Simulation summary

Crystal	Symmetry	System	Theory	Remark	Result	expt.
Pt2Al	Pnma	-	PET-OMat-S (machine-learned potential)	-	E_f -0.87 eV per atom	Pt2Al (Pmma): formation enthalpy -264 kJ/mol (quoted from the de Boer 1988 and Pretorius 1991 compilations)
Zn3Cd2SSe4	C2, no. 5	-	DFT (PBEsol)	-	isotropic aggregate VS 2.077 km s⁻¹; Debye temperature derived from elastic moduli 241.2 K	-
WMo3SSe7	P3m1	Bi substituting for Mo (site 1 of 3), 1 in 12	r²SCAN+rVV10	doubtful: it includes the strain energy of another functional's geometry	substitution energy E_sub 5.89 eV	-
vanadium tungsten boride VW2B2	P4/mbm, no. 127	point defect Ti_V, 1 in 6	optB88-vdW	-	average DOS within approximately ±0.4 eV of the Fermi level 0.451 states/eV per atom	-
V-Pd-Cu compound V2PdCu	P4/mmm, no. 123	point defect Pd_V×, 32-atom cell	r²SCAN+rVV10	-	average DOS within approximately ±0.4 eV of the Fermi level 0.924 states/eV per atom	-
Sr3AsSb	Pmmn, no. 59	(100) slab, 9.5 Å film	HSEsol	-	computed minimum direct band gap 0.818 eV	-
tantalum tungsten carbide Ta4WC5	-	(100) film, about 14 Å thick ({211} on the underlying cubic axes), with V for the outermost Ta	HSE06 hybrid DFT	-	computed electronic band gap 0.00 eV	-
lead tin selenide PbSnSe2	R-3m, no. 166	(11-20) slab, 10.6 Å film	HSE06 hybrid DFT	-	work function φ 4.20 eV	-
calcium vanadium oxide Ca2V2O7	C2/m, no. 12	(110) slab, 16.7 Å film	PBEsol+U	-	ionisation energy 6.43 eV	-
PtSn4S8Se2	P3m1, no. 156	point defect As_Se (next to 3 Pt), 1 in 6	r²SCAN+D3(BJ)	-	substitution energy E_sub 0.85 eV	-
Y3PSb2	Fmmm, no. 69	-	WC	-	average DOS within approximately ±0.4 eV of the Fermi level 0.139 states/eV per atom	-
Ag-Al compound Ag4Al	I4/m, no. 87	(100) slab, 9.5 Å film	r2SCAN meta-GGA	-	work function φ 3.98 eV	-
Mn-Ga compound MnGa12	Im-3, no. 204	-	HSE06 hybrid DFT	-	average DOS within approximately ±0.4 eV of the Fermi level 0.330 states/eV per atom; near-EF spin polarization -7.00 %; largest local magnetic moment (spin contribution) 3.664 μ_B	-
platinum cadmium oxide Pt3CdO6	Cmmm, no. 65	point defect Zn_Cd, 1 in 4	r2SCAN meta-GGA	-	computed widest DOS gap near the Fermi level EF 0.460 eV; computed energy separation between the highest filled and lowest empty states 0.460 eV	-
Cs2NbSBr5	I4mm	Bi substituting for S, 1 in 4	r2SCAN meta-GGA	-	net spin magnetisation per cell 1 μ_B; largest local magnetic moment (spin contribution) 0.530 μ_B	-
barium tin copper selenide BaSnCuSe3	P21/m, no. 11	(010) slab, 8.3 Å film	r2SCAN meta-GGA	-	ionisation energy 4.13 eV	-
Li2PdTeO6	R3	Br substituting for Te, 1 in 4	DFT (PBEsol)	-	net spin magnetisation per cell 1 μ_B; largest local magnetic moment (spin contribution) 0.161 μ_B	-
BaAsP2	P-1, no. 2	-	HSE06 hybrid DFT	-	E_f -0.76 eV per atom	-
titanium platinum silicide TiPtSi	Pnma, no. 62	point defect Al_Pt, 1 in 8	HSE06 hybrid DFT	-	computed energy separation between the highest filled and lowest empty states 0.000 eV	-
PdRhO2 delafossite	-	(10-10) slab, 3.5 Å film	HSE06 hybrid DFT	-	computed electronic band gap 0.00 eV	bulk PdRhO2 (R-3m): band gap 0 eV (metallic, no gap)
tungsten boride W2B	I4/mcm, no. 140	point defect Nb_W, 1 in 16	r2SCAN meta-GGA	-	average DOS within approximately ±0.4 eV of the Fermi level 0.496 states/eV per atom	-
Zr3CoPtNiAl3	P3	neutral Al-on-Zr antisite, 27-atom cell	DFT (PBEsol)	-	average DOS within approximately ±0.4 eV of the Fermi level 0.515 states/eV per atom	-
Sr-Mg-Al compound Sr3MgAl8	R3m, no. 160	point defect Tl_Al (site 2 of 4), 1 in 32	DFT (PBEsol)	-	average DOS within approximately ±0.4 eV of the Fermi level 0.550 states/eV per atom	-
strontium calcium germanide SrCaGe	P31m, no. 157	point defect Ta_Sr, 1 in 9	optPBE-vdW	doubtful: it includes the strain energy of another functional's geometry	substitution energy E_sub 3.53 eV	-
SbGaSe2Te	Pm, no. 6	sheet, 1 layer	HSE06+D3	-	energy of cleavage 0.23 J/m²	-
TiNbAl	P63/mmc	-	WC	doubtful: it includes the strain energy of another functional's geometry	E_f -0.33 eV per atom	-
Ge5Si	P21	neutral Ge vacancy (site 4 of 5), 24-atom cell, Si-rich	LAK	doubtful: it includes the strain energy of another functional's geometry	E_f 2.56 eV	-
InAt3	C2/m, no. 12	sheet, 2 layers	MS-B86bl	-	CBM depth below vacuum 4.28 eV	-
Ca-Ni-Cu compound CaNi2Cu4	I4/mmm, no. 139	-	vdW-DF-cx	-	average DOS within approximately ±0.2 eV of the Fermi level 0.579 states/eV per atom	-
La-Sc-Ga compound LaScGa2	Fm-3m, no. 225	(110) slab, 5.0 Å film	HSE06 hybrid DFT	-	work function φ 2.94 eV	-
RhAuCu2	P4/mmm	(110) surface, 7.8 Å film	DFT (PBEsol)	-	work function φ 5.09 eV	-
Mo-Al compound Mo2Al	P-3m1, no. 164	-	HSE06 hybrid DFT	doubtful: it includes the strain energy of another functional's geometry	E_f -0.19 eV per atom	-